DFT results

With r²SCANh, we obtain for cubic In₂Ti₂O₇ (No. 227) (remark: without LO-TO splitting) a highest-frequency Γ mode without LO–TO splitting of 827 1/cm.
With r²SCAN, we obtain for CaBe3TeO7 (P63mc) (remark: without LO-TO splitting) a highest-frequency Γ mode without LO–TO splitting of 1000 1/cm.
Calculations on orthorhombic CoTiTa₂O₈ (No. 65) with r²SCAN+U (remark: without LO-TO splitting) yield a highest-frequency Γ mode without LO–TO splitting of 842 1/cm.
With r²SCAN, we obtain for rhombohedral La₃YGa₄O₁₂ (No. 161) (remark: without LO-TO splitting) a highest-frequency Γ mode without LO–TO splitting of 716 1/cm.
With r²SCAN, we obtain for orthorhombic BaZn₃O₄ (No. 36) (remark: without LO-TO splitting) a highest-frequency Γ mode without LO–TO splitting of 646 1/cm.
With PBEsol+U, we obtain for Ca10Cr4O17(PO4)2 (P1) (remark: without LO-TO splitting) a highest-frequency Γ mode without LO–TO splitting of 1053 1/cm.
Calculations on Ge5Si3S16 (P1) with r²SCAN+rVV10 (remark: without LO-TO splitting) yield a highest-frequency Γ mode without LO–TO splitting of 577 1/cm.
With r²SCAN, we obtain for Ga2Al2SnO8 (C2/m) (remark: without LO-TO splitting) a highest-frequency Γ mode without LO–TO splitting of 806 1/cm.
Calculations on triclinic Al₇O₃(PO₄)₅ (No. 1) with r²SCAN (remark: without LO-TO splitting) yield a highest-frequency Γ mode without LO–TO splitting of 1280 1/cm.
Calculations on trigonal CaNb₂O₆ (calcium metaniobate) (No. 147) with r²SCAN (remark: without LO-TO splitting) yield a highest-frequency Γ mode without LO–TO splitting of 775 1/cm. Measurements on CaNb2O6 (Pbcn) find a highest zone-centre phonon of 904 cm⁻¹ (powder, FT-Raman at room temperature).
With r²SCAN, we obtain for orthorhombic Mg₂Si₅O₁₂ (No. 23) (remark: without LO-TO splitting) a highest-frequency Γ mode without LO–TO splitting of 1173 1/cm.
With r²SCAN, we obtain for Zn(OH)2·H2O (P31c) (remark: without LO-TO splitting) a highest-frequency Γ mode without LO–TO splitting of 3632 1/cm.
With HSEsol, we obtain for TiV2O6 (Amm2) (remark: without LO-TO splitting) a highest-frequency Γ mode without LO–TO splitting of 864 1/cm.
With r²SCAN+U, we obtain for triclinic Mn₆Ti₅Ge₇O₃₀ (No. 2) (remark: without LO-TO splitting) a highest-frequency Γ mode without LO–TO splitting of 906 1/cm.
Calculations on ScTaO4 (P21/c) with r²SCAN (remark: without LO-TO splitting) yield a highest-frequency Γ mode without LO–TO splitting of 865 1/cm.
Calculations on triclinic Na₅Ba₄SrMg₅Ga₅Se₂₀ (No. 1) with r²SCAN (remark: without LO-TO splitting) yield a highest-frequency Γ mode without LO–TO splitting of 329 1/cm.
Calculations on monoclinic BiAsO₂S (No. 14) with r²SCAN+D4 (remark: without LO-TO splitting) yield a highest-frequency Γ mode without LO–TO splitting of 709 1/cm.
With r²SCAN0, we obtain for HgSiO3 (R-3) (remark: without LO-TO splitting) a highest-frequency Γ mode without LO–TO splitting of 1131 1/cm.
Calculations on monoclinic Ba₃Be₄Si₄B₄O₂₁ (No. 4) with r²SCAN (remark: without LO-TO splitting) yield a highest-frequency Γ mode without LO–TO splitting of 1205 1/cm.
With r²SCAN, we obtain for tetragonal Ti₂GeO₆ (No. 136) (remark: without LO-TO splitting) a highest-frequency Γ mode without LO–TO splitting of 815 1/cm.
With r²SCANh, we obtain for Bi2Ti2O7 (P21) (remark: without LO-TO splitting) a highest-frequency Γ mode without LO–TO splitting of 842 1/cm.
With r²SCAN, we obtain for tetragonal CaBiSiS₄ (No. 126) (remark: without LO-TO splitting) a highest-frequency Γ mode without LO–TO splitting of 526 1/cm.
Calculations on monoclinic Ge₄Si₅O₁₈ (No. 5) with r²SCAN (remark: without LO-TO splitting) yield a highest-frequency Γ mode without LO–TO splitting of 1182 1/cm.
Calculations on tetragonal TiTa₂O₆ (No. 136) with r²SCAN+U (remark: without LO-TO splitting) yield a highest-frequency Γ mode without LO–TO splitting of 816 1/cm.
With r²SCANh, we obtain for orthorhombic KHI₂ (No. 59) (remark: without LO-TO splitting) a highest-frequency Γ mode without LO–TO splitting of 1631 1/cm.
Calculations on monoclinic MgIn₄Se₇ (No. 5) with HSEsol (remark: without LO-TO splitting) yield a highest-frequency Γ mode without LO–TO splitting of 292 1/cm.
With r²SCAN, we obtain for tetragonal BiCdSiS₄ (No. 126) (remark: without LO-TO splitting) a highest-frequency Γ mode without LO–TO splitting of 533 1/cm.
With r²SCANh, we obtain for monoclinic Ga₂Se₅ (No. 5) (remark: without LO-TO splitting) a highest-frequency Γ mode without LO–TO splitting of 310 1/cm.
Calculations on tetragonal AlTaO₄ (aluminum orthotantalate) (No. 88) with r²SCAN (remark: without LO-TO splitting) yield a highest-frequency Γ mode without LO–TO splitting of 836 1/cm.
Calculations on monoclinic LaAsS₃ (No. 11) with r²SCANh (remark: without LO-TO splitting) yield a highest-frequency Γ mode without LO–TO splitting of 415 1/cm.
Calculations on trigonal CaOs₂O₆ (No. 162) with r²SCAN (remark: without LO-TO splitting) yield a highest-frequency Γ mode without LO–TO splitting of 652 1/cm.
Calculations on monoclinic BaNb₂O₆ (barium metaniobate) (No. 8) with r²SCAN (remark: without LO-TO splitting) yield a highest-frequency Γ mode without LO–TO splitting of 900 1/cm.